## ordered HgSe0.25Te0.75 [P3m1]
Stillinger-Weber (force field) results
volume: 32.2 Å^3/atom

## CdGaSbTe [R3m], +2.25% biaxial strain in the (0001) plane
optB88-vdW results
strain energy per atom: 7.774 meV/atom
avg. in-plane stress (+ = tension): 1.491 GPa

## La2AlGe [C2]
r2SCAN results
cell length a: 4.633 Å
b: 11.63 Å
c-axis lattice parameter: 4.171 Å
D_calc: 5.578 g cm⁻³
average distance from each atom to its closest neighbor: 2.929 Å
average distance between Ge and its 2 nearest neighbours: 2.628 Å

## SrPdAs [I41md]
mBEEF results
electronic density of states near the Fermi level (within about 0.4 eV): 0.431 states/eV per atom

## RbOsF6 [R-3]
r2SCAN+SOC results
total magnetic moment per atom: 0.36 μ_B/atom

## Al2PAsO8 [Cmmm]
PBEsol results
remark: without LO-TO splitting
ω_max(Γ): 864 cm^-1

## CuHg2InSe4 [I-4], -0.5% biaxial strain in the (001) plane
SevenNet-0 (machine-learned potential) results
strain energy per atom: 0.169 meV/atom
avg. in-plane stress (+ = tension): -0.194 GPa

## Ti3WC3N [R3m]
PET-OMat-S (machine-learned potential) results
volume: 10.1 Å^3/atom

## ordered MoS0.5SeTe0.5 [Pm]
SevenNet-l3i5+D3(BJ) (machine-learned potential) results
Hill-averaged shear modulus G_H: 19.53 GPa
aggregate Young's modulus Y (VRH): 52.26 GPa
Voigt-Reuss-Hill Poisson ratio ν_VRH: 0.338

## yuanjiangite (AuSn), -1% uniaxial strain along [0001]
MS2 results
volume: 22.2 Å^3/atom
lab value: unstrained AuSn (P63/mmc): volume 22.35 Å³/atom (diffraction)

## Sr2SnTe3 [Immm]
LDA results
theoretical electronic band gap: 1.18 eV

## TaNbVN3 [P-6]
SevenNet-0 (machine-learned potential) results
volume: 11.0 Å^3/atom

## nickel monoaluminide (NiAl) [P6_3/mmc]
PBEsol results
electronic density of states near the Fermi level (within about 0.2 eV): 0.361 states/eV per atom
average band velocity magnitude at E_F: 7.221 10⁵ m/s

## Sc2ZnAl3 [R-3m], +0.75% biaxial strain in the (0001) plane
PET-OMat-S (machine-learned potential) results
strain energy per atom: 1.135 meV/atom
avg. in-plane stress (+ = tension): 1.349 GPa

## Ba2Ag [R-3m]
HSEsol results
electronic density of states near the Fermi level (within about 0.2 eV): 0.940 states/eV per atom
average band velocity magnitude at E_F: 3.941 10⁵ m/s

## CsIrTe2 [R-3m]
r2SCAN results
theoretical smallest direct gap: 1.227 eV

## GeSi3C3Sn [Amm2]
PBEsol results
bulk modulus B: 142 GPa

## Hg5ZnSe2Te4 [P3m1]
Stillinger-Weber (force field) results
lowest Γ-point phonon frequency excluding acoustic modes (imaginary reported as negative): 19.06 cm^-1

## YIrCoO6 [P312]
MACE-MPA-0 (machine-learned potential) results
remark: not the ground state
elastic stiffness constant C44: 58.45 GPa
Voigt-Reuss-Hill Poisson ratio ν_VRH: 0.337
v_L (polycrystal): 5.533 km/s
S-wave velocity of the polycrystalline material: 2.741 km/s
Θ_D (elastic): 398.2 K

## LiYCl4 [C2/m], +1% uniaxial strain along [010]
DD-r2SCANH+SOC results
theoretical smallest direct gap: 7.307 eV

## TaVN2 [Cmc21]
PET-OMat-S (machine-learned potential) results
Hill-averaged shear modulus G_H: 226.2 GPa
aggregate Young's modulus Y (VRH): 554.4 GPa
Voigt-Reuss-Hill Poisson ratio ν_VRH: 0.226
v_L (polycrystal): 7.636 km/s
S-wave velocity of the polycrystalline material: 4.544 km/s
Θ_D (elastic): 698.7 K

## ordered Cd0.75Mg0.25S0.5Se0.5 [R3m]
PBEsol results
lowest Γ-point phonon frequency excluding acoustic modes (imaginary reported as negative): 30.59 cm^-1

## Tl2H2I3Br [Fmm2], -0.5% biaxial strain in the (001) plane
PET-MAD-S 1.6 (machine-learned potential) results
strain energy per atom: 0.149 meV/atom
avg. in-plane stress (+ = tension): -0.149 GPa

## InMnVF6 [P312]
LDA results
maximum spin magnetic moment on a single atom: 4.509 μB